First-principles data

crystal, space group, functional, result, experiment
Ag-Al compound AgAl2, "P-3m1, trigonal", r2SCAN, resistivity at 300 K (a) 4.2 μΩ cm; resistivity at 300 K (c) 7.3 μΩ cm, -
Sr-Au-In compound SrAu3In3, "Pmmn, orthorhombic", r2SCAN, resistivity at 300 K (a) 18 μΩ cm; resistivity at 300 K (b) 23 μΩ cm; resistivity at 300 K (c) 28 μΩ cm, -
Sc3ZrN4, Cmmm, r2SCAN, resistivity at 300 K (a) 11 μΩ cm; resistivity at 300 K (b) 11 μΩ cm; resistivity at 300 K (c) 11 μΩ cm, -
eta-AuSn4, "Ccce, orthorhombic", PBEsol + SOC, resistivity at 300 K (a) 28 μΩ cm; resistivity at 300 K (b) 33 μΩ cm; resistivity at 300 K (c) 32 μΩ cm, -
CoPtO2 delafossite, -, r2SCAN, resistivity at 300 K (a) 2.5 μΩ cm; resistivity at 300 K (c) 3600 μΩ cm, "resistivity = 1.8 μΩ cm (delafossite 3R, single crystal, in the basal plane, 295 K, electrical transport), resistivity = 2.1 μΩ cm (delafossite, single crystal, in the basal plane, 295 K, four-probe a.c. transport)"
hafnium selenide Hf2Se, "P63/mmc, hexagonal", PBEsol + SOC, resistivity at 300 K (a) 43 μΩ cm; resistivity at 300 K (c) 170 μΩ cm, -
niobium germanide Nb8Ge, "Fmmm, orthorhombic", r2SCAN, resistivity at 300 K (a) 62 μΩ cm; resistivity at 300 K (b) 70 μΩ cm; resistivity at 300 K (c) 120 μΩ cm, -
barium lanthanum telluride BaLa2Te3, "P-3m1, trigonal", PBEsol + SOC, resistivity at 300 K (a) 35 μΩ cm; resistivity at 300 K (c) 57 μΩ cm, -
Er-Pd-Al compound ErPdAl, "Pnma, orthorhombic", r2SCAN, resistivity at 300 K (a) 25 μΩ cm; resistivity at 300 K (b) 21 μΩ cm; resistivity at 300 K (c) 45 μΩ cm, -
tantalum chromium boride Ta2CrB2, "P4/mbm, tetragonal", PBEsol + SOC, resistivity at 300 K (a) 34 μΩ cm; resistivity at 300 K (c) 22 μΩ cm, -
Fe2CoAl, Immm, PBEsol, resistivity at 300 K (a) 11 μΩ cm; resistivity at 300 K (b) 9.8 μΩ cm; resistivity at 300 K (c) 12 μΩ cm, -
scandium niobium boride ScNbB4, "Immm, orthorhombic", r2SCAN, resistivity at 300 K (a) 8.0 μΩ cm; resistivity at 300 K (b) 7.6 μΩ cm; resistivity at 300 K (c) 8.4 μΩ cm, -